Within r²SCAN, a (130)-oriented Y<sub>3</sub>CdN surface (Imma) is found to have a surface formation energy of 1.41 J m⁻². Within r²SCAN, a (211)-oriented Sc<sub>2</sub>OsRh surface (Fm-3m) is found to have a surface formation energy of 2.31 J m⁻². Within r²SCAN, a dilute solid solution of zirconium in TaRu<sub>7</sub> (P-6m2) is found to have an enthalpy of solution of Zr of -0.58 eV, a ΔH<sub>sol</sub>(Zr) at saturation of 0.86 eV and a ΔV per Zr atom of 2.8 Å^3. A S<sub>i</sub> center in Mg<sub>17</sub>GaAl<sub>11</sub> (Cm) was studied in r²SCAN, where its binding energy (BE) of one additional S atom equals 0.50 eV, its volume change on inserting one S atom equals 28.9 Å^3 and its difference in total cell magnetic moment (with minus without one interstitial S atom) equals 0.00 Bohr magnetons. Within r2SCAN+rVV10, La<sub>2</sub>Ni<sub>5</sub>B<sub>4</sub> (C2/m) is found to have a volume per atom of 12.5 A^3/atom. Experiment gives La2Ni5B4 (C2/m) a volume of 12.73 Å³/atom (diffraction). Within r²SCAN, a (111)-oriented C15 NdIr<sub>2</sub> surface is found to have a vacuum work function of 2.86 eV. Within r2SCAN+rVV10, defect chalcopyrite CdAl<sub>2</sub>Se<sub>4</sub> (I-4) is found to have a net spin moment of 0.00 μ_B/atom. a (10-12)-oriented Y<sub>4</sub>InN<sub>3</sub> surface (P6<sub>3</sub>/mmc) was studied in r2SCAN+rVV10, where its vacuum work function equals 2.92 eV. Within r2SCAN+rVV10, a (100)-oriented Bi<sub>5</sub>Ga<sub>2</sub>O<sub>12</sub> surface (C2/m) is found to have a surface formation energy of 0.61 J m⁻². a (111)-oriented L12 Ag<sub>3</sub>In surface was studied in r²SCAN, where its vacuum work function equals 4.41 eV. Within r²SCAN, a (331)-oriented Ru<sub>2</sub>NbAl surface (Fm-3m) is found to have a surface formation energy of 3.10 J m⁻². Within an estimate of Ce³⁺'s light (r2SCAN+U ΔSCF and a learned potential's force constants, scaled to measurement), Sr<sub>2</sub>TeF<sub>2</sub> (I4/mmm) is found to have an estimated Ce³⁺ 5d–4f photoluminescence (PL) energy of 2.52 eV. KCuZrS<sub>3</sub> (Cmcm) was studied in r²SCAN, where its volume per atom equals 21.6 A^3/atom. TeSe<sub>2</sub> (R-3m) was studied in r2SCAN+D4, where its computed smallest direct gap equals 0.29 eV. Within r²SCAN, Al8BiAs7 (F-43m) is found to have a formation energy of -0.51 eV per atom. Within r²SCAN, Ti3NbO8 (P2/m) (remark: the magnetic order is undecided) is found to have a maximum local magnetic moment of 0.11 Bohr magnetons, a saturation magnetisation μ_0M_s of 0.05 T, an abs(P(E<sub>F</sub>)) of 64 % and an energy by which FM order is favored over the best competing order of 2 meV per magnetic atom. Within r²SCAN, Y<sub>3</sub>N<sub>2</sub> (R-3m) (remark: the magnetic order is undecided) is found to have a net spin moment of 0.03 μ_B/atom. Nd<sub>3</sub>Pt<sub>2</sub> (R-3) was studied in r2SCAN+rVV10, where its compression modulus equals 76 GPa. a (112)-oriented Cu<sub>3</sub>SbTe<sub>4</sub> surface (I-42m) was studied in r²SCAN, where its surface formation energy equals 0.29 J m⁻². Sc<sub>2</sub>Ni<sub>2</sub>Sn (P4/mbm) was studied in r²SCAN, where its net spin moment equals 0.00 μ_B/atom. The (100) surface of Ca3Mo2O7 (Cmc21) was studied in r²SCAN, where its surface formation energy equals 0.90 J m⁻². Within r2SCAN+rVV10, a v<sub>Se</sub><sup>×</sup> center in Ho<sub>2</sub>TeSe<sub>2</sub> (Immm) (remark: 4f moments left out) is found to have a vacancy-induced change in total magnetic moment of 0.00 Bohr magnetons. Within r2SCAN+rVV10, LiGaMo<sub>2</sub>O<sub>8</sub> (P-1) is found to have a volume per atom of 12.7 A^3/atom. Experiment gives LiGaMo2O8 (P-1) a volume of 12.93 Å³/atom (293 K, diffraction). A v<sub>O</sub><sup>×</sup> center in La<sub>2</sub>Pd<sub>2</sub>O<sub>5</sub> (P4<sub>2</sub>/m) was studied in r²SCAN, where its vacancy-induced change in total magnetic moment equals 0.00 Bohr magnetons.